Calculated properties

In experiments on Ca (Fm-3m), the volume is 43.63 Å³/atom (299 K, diffraction). When bcc Ca is calculated with DFT (LDA), the volume is 37.0 Å³ per atom.

When C (Fd-3m) is measured, the volume is 5.67 Å³/atom (323 K, diffraction). When cubic diamond (C) is calculated with Tersoff (force field), the volume is 5.7 Å³ per atom.

Measurements on ScRu (Pm-3m) find a volume of 16.43 Å³/atom (diffraction). We ran DFT (LDA) on B2 ScRu [Pm-3m] and found that its volume is 15.5 Å³ per atom.

As measured, BeF2 (P6222) has a volume of 12.43 Å³/atom (diffraction). When beta-quartz BeF$_{2}$ is calculated with SevenNet-0 (machine-learned potential), the volume is 12.5 Å³ per atom.

When NbFeSb [F-43m] is calculated with DFT (LDA), the volume is 16.7 Å³ per atom.

When unstrained AgInO2 (R-3m) is measured, the volume is 14.63 Å³/atom (diffraction). We ran DFT-PBEsol on delafossite AgInO2 [R-3m] (+0.5% biaxial strain in the (0001) plane) and found that its volume is 14.7 Å³ per atom.

We ran DFT-PBEsol on MoVC$_{2}$ [P$\bar{3}$m1, no. 164] and found that its volume is 9.7 Å³ per atom.

In experiments on CuAl (C2/m), the volume is 14.03 Å³/atom (diffraction). When CuAl [P6$_{3}$/mmc, no. 194] is calculated with PW91, the volume is 13.9 Å³ per atom.

When δ′-LiAl$_{3}$ [Pm$\bar{3}$m, no. 221] is calculated with SevenNet-0 (machine-learned potential), the volume is 16.3 Å³ per atom.

We ran DFT-PBEsol on PtAl [I4$_{1}$/amd, no. 141] and found that its volume is 14.4 Å³ per atom.

As measured, HgSe (F-43m) has a volume of 28.15 Å³/atom (diffraction). We ran DFT-PBE on zinc blende HgSe and found that its volume is 30.6 Å³ per atom.

When Hf$_{2}$ZrC$_{2}$N [P$\bar{3}$m1, no. 164] is calculated with PW91, the volume is 12.5 Å³ per atom.

As measured, ReO3 (Pm-3m) has a volume of 13.02 Å³/atom (diffraction). When cubic ReO$_{3}$ is calculated with DFT-r2SCAN, the volume is 13.1 Å³ per atom.

We ran DFT-PBEsol on WSi [Pm$\bar{3}$m, no. 221] and found that its volume is 13.9 Å³ per atom.

When SrRh$_{2}$Ge$_{2}$ [I4/mmm, no. 139] is calculated with DFT-r2SCAN, the volume is 19.1 Å³ per atom.

Experiment gives unstrained AlN (P63mc) a volume of 10.43 Å³/atom (diffraction). We ran AM05 on AlN ((0001)-plane biaxial strain: -0.75%) and found that its volume is 10.4 Å³ per atom.

When Sc4Cu3Au [Im-3m] is calculated with PET-MAD-S 1.6 (machine-learned potential), the volume is 17.8 Å³ per atom.

When half-Heusler LiZnAs is calculated with PET-OMAD-S (machine-learned potential), the volume is 16.9 Å³ per atom.

Experiment gives LaAlO3 (R-3c) a volume of 10.85 Å³/atom (diffraction). When rhombohedral perovskite LaAlO$_{3}$ is calculated with DFT-r2SCAN, the volume is 10.9 Å³ per atom.

When antiperovskite La$_{3}$AlN [Pm$\bar{3}$m, no. 221] is calculated with MACE-MPA-0 (machine-learned potential), the volume is 25.9 Å³ per atom.

When MgCNi3 [Pm-3m] is calculated with revTPSS, the volume is 10.8 Å³ per atom.

In the lab, unstrained GaAs (F-43m) shows a volume of 22.59 Å³/atom (diffraction). We ran DFT-PBE on GaAs ((001)-plane biaxial strain: +2.4%) and found that its volume is 24.6 Å³ per atom.

When TiH2 (I4/mmm) is measured, the volume is 7.25 Å³/atom (diffraction). We ran PET-MAD-S 1.6 (machine-learned potential) on epsilon-TiH2 [I4/mmm] (remark: doubtful: it relaxed to a cell whose proportions differ from the given one's by over 8%) and found that its volume is 7.2 Å³ per atom.

Experiment gives unstrained Cu (Fm-3m) a volume of 11.81 Å³/atom (diffraction). We ran PBE+D3 on Cu (+1% uniaxial strain parallel to [111]) and found that its volume is 11.4 Å³ per atom.

When unstrained ZnS (P63mc) is measured, the volume is 19.81 Å³/atom (diffraction). We ran DFT (LDA) on hexagonal ZnS ((0001)-plane biaxial strain: +1.5%) and found that its volume is 19.1 Å³ per atom.

We ran DFT (LDA) on VW [Pm$\bar{3}$m, no. 221] and found that its volume is 13.8 Å³ per atom.

We ran DFT (LDA) on MgZnSe2 [P3m1] and found that its volume is 23.4 Å³ per atom.

When TiMo [Pm$\bar{3}$m, no. 221] is calculated with DFT-PBEsol, the volume is 15.3 Å³ per atom.

Experiment gives unstrained Pt (Fm-3m) a volume of 15.08 Å³/atom (diffraction). When Pt ((001)-plane biaxial strain: -1.5%) is calculated with SevenNet-l3i5 (machine-learned potential), the volume is 15.6 Å³ per atom.

In the lab, unstrained MgB2 (P6/mmm) shows a volume of 9.68 Å³/atom (diffraction). When AlB2-type MgB2 [P6/mmm] (+0.8% uniaxial strain along [0001]) is calculated with DFT-r2SCAN, the volume is 9.6 Å³ per atom.

As measured, Re (P63/mmc) has a volume of 14.71 Å³/atom (diffraction). When Re [Fm-3m] is calculated with PET-MAD-S 1.6 (machine-learned potential), the volume is 14.7 Å³ per atom.

We ran DFT-PBEsol on YTiSn [P4/nmm, no. 129] and found that its volume is 23.3 Å³ per atom.